DFT results

## Ag2Cu (P63/mmc)
EAM (force field) results
volume: 15.7 Å³ per atom

## Sc3Ni2Zn (P4/mmm)
DFT (PBEsol) results
volume: 16.1 Å³ per atom

## CoMn3B2 (Fmm2), with the lattice vectors of PdMn3B2
r²SCAN+rVV10 results
net magnetic moment: 1.84 μB per atom

## Bi3GaP4 (Pm)
HSE06 hybrid DFT results
calculated band gap: 0.00 eV

## SnSiO3 (R-3)
r²SCAN-L results
mean electron effective mass: 0.90 electron masses

## SrMgZn2F8 (Cmmm)
DFT-LDA results
mean electron effective mass: 0.50 electron masses

## Ge5Si3C2 (R3m)
PET-MAD-S 1.6 (machine-learned potential) results
elastic constant C44: 50.80 GPa
Poisson's ratio (Hill average): 0.257
Vickers hardness (empirical estimate): 8.665 GPa
longitudinal speed of sound in a polycrystal: 6.229 km/s
transverse speed of sound in a polycrystal: 3.565 km/s
elastic Debye temperature: 455.6 K

## In3P2As (Pmm2)
PET-OMAD-S (machine-learned potential) results
remark: without LO-TO splitting
highest zone-center phonon frequency: 328 cm⁻¹

## TaZnGaSi (I-4m2)
SCAN results
remark: doubtful: it includes the strain energy of another functional's geometry
formation energy: -0.12 eV per atom

## La2Au3Ag (Pmm2)
HSE06 hybrid DFT results
density of states within about 0.2 eV of the Fermi level: 0.672 states/eV per atom

## Ni3Sn-type Mn3Sn
PBEsol+SOC results
density of states within about 0.2 eV of the Fermi level: 0.855 states/eV per atom
largest spin moment on one atom: 3.201 μB
largest orbital moment on one atom, in size: 0.010 μB
experiment: ordered moment = 2.54 μB (single crystal, for Mn, single-crystal neutron diffraction at 300 K)

## Cu2ZnSnSe4 (I-42m), -1.6% [110] uniaxial strain
PET-OMAD-S (machine-learned potential) results
volume: 22.5 Å³ per atom
experiment: unstrained Cu2ZnSnSe4 (I-42m): volume = 22.93 Å³/atom (diffraction)

## Nb2CoRh5 (I4/mmm)
RPA@r²SCAN results
formation energy: -0.47 eV per atom

## Ti3Pt3PbSi2 (Imm2)
PET-OMat-S (machine-learned potential) results
remark: without LO-TO splitting
highest zone-center phonon frequency: 341 cm⁻¹

## Rb6H4IBr (C2/m)
HSE06 hybrid DFT results
calculated smallest direct gap: 4.261 eV
shear modulus (Hill average): 6.63 GPa
Young's modulus (Hill average): 16.44 GPa
Poisson's ratio (Hill average): 0.241
longitudinal speed of sound in a polycrystal: 2.562 km/s
transverse speed of sound in a polycrystal: 1.497 km/s

## Ba2ZrTiN4 (P4mm)
DFT (PBEsol) results
lowest optical phonon at the zone centre (negative if imaginary): 78.01 cm⁻¹

## Sc6Ga2C (Fm-3m)
SCAN+rVV10 results
formation energy: -0.61 eV per atom

## MgGa2 (R32)
DFT (PBEsol) results
resistivity from phonons at 300 K (in the basal plane): 13.28 μΩ cm
resistivity from phonons at 300 K (along c): 12.27 μΩ cm
electron-phonon coupling constant λ: 1.068
electrons' mean free path at 300 K: 6.023 nm

## B2CS (I-42d)
DFT (PBEsol) results
mean electron effective mass: 0.35 electron masses

## HfSi2GeO8 (Cmm2)
DFT (PBEsol) results
bulk modulus: 248 GPa

## Mg5S4Te (R3m)
r²SCAN+D3(BJ)-ATM results
mean electron effective mass: 0.27 electron masses

## Fr2Cs3RbH6 (Cm)
HSE06 hybrid DFT results
volume: 32.6 Å³ per atom

## CdZn4Te5 (R3m)
HSE06 hybrid DFT results
calculated smallest direct gap: 1.826 eV

## CoNi2Pt3Cu6 (C2/m)
DFT (PBEsol) results
density of states within about 0.4 eV of the Fermi level: 0.792 states/eV per atom
spin polarisation near the Fermi level: -41.83 %
shear modulus (Hill average): 82.89 GPa
Young's modulus (Hill average): 219.8 GPa
highest zone-centre vibration of the computed cell: 279.1 cm⁻¹
largest spin moment on one atom: 1.728 μB

## V2Zn5In (C222)
DFT-LDA results
net magnetic moment: 0.54 μB per atom

## Y2Sc2AlN5 (R3m), +2% axial strain along [1-100] at fixed cross-section
DFT (PBEsol) results
remark: doubtful: the gap is so narrow that the bands may be crossed or inverted
calculated band gap: 0.08 eV

## CdI2-type TiTe2, applied [1-100]–[11-20] shear of +4.5%
HSE06+D3(BJ) results
density of states within about 0.2 eV of the Fermi level: 0.320 states/eV per atom
mean Fermi velocity: 5.373 10⁵ m/s
energy relative to the unstrained cell: 6.395 meV/atom
shear stress: 1.840 GPa

## Rh2PdAl (P4/mmm), with the lattice vectors of Rh2CuAl
DFT (PBEsol) results
density of states within about 0.2 eV of the Fermi level: 0.859 states/eV per atom
mean Fermi velocity: 3.179 10⁵ m/s

## InGa3AlN5 (Imm2)
HSE06 hybrid DFT results
calculated band gap: 2.42 eV

## NaInBr4 (I-4)
DFT (PBEsol) results
mean electron effective mass: 0.61 electron masses

## Ge3C (R3m), -2.25% axial strain along [11-20] at fixed cross-section
HSE06 hybrid DFT results
calculated band gap: 0.00 eV

## NbW2S4Te2 (Cm)
r²SCAN+D3(BJ) results
formation energy: -0.79 eV per atom